Simulation summary

monoclinic Ni3GaSi5 [C2/c, monoclinic] by r²SCAN => cell volume per atom 13 A^3/atom
NaLuSiO4 [Pnma] by HSE => cell volume per atom 13 A^3/atom
orthorhombic RbLiCeO3 [Cmcm, orthorhombic] by r²SCAN => cell volume per atom 16 A^3/atom
tetragonal SiS2 [I-42d, tetragonal] by r²SCAN => cell volume per atom 22 A^3/atom [measured: volume = 21.34 Å³/atom (diffraction)]
cubic HgF2 [Fm-3m, cubic] by r2SCAN+rVV10 => cell volume per atom 14 A^3/atom [measured: volume = 14.17 Å³/atom (diffraction)]
double perovskite Ca2AlTaO6 by r²SCAN => cell volume per atom 11 A^3/atom
K2Os2O9 [C2/c] by r²SCAN => cell volume per atom 18 A^3/atom
triclinic Ba4Mn4(P2NO6)(P2O7)3 [P1, triclinic] by r2SCAN+U => cell volume per atom 13 A^3/atom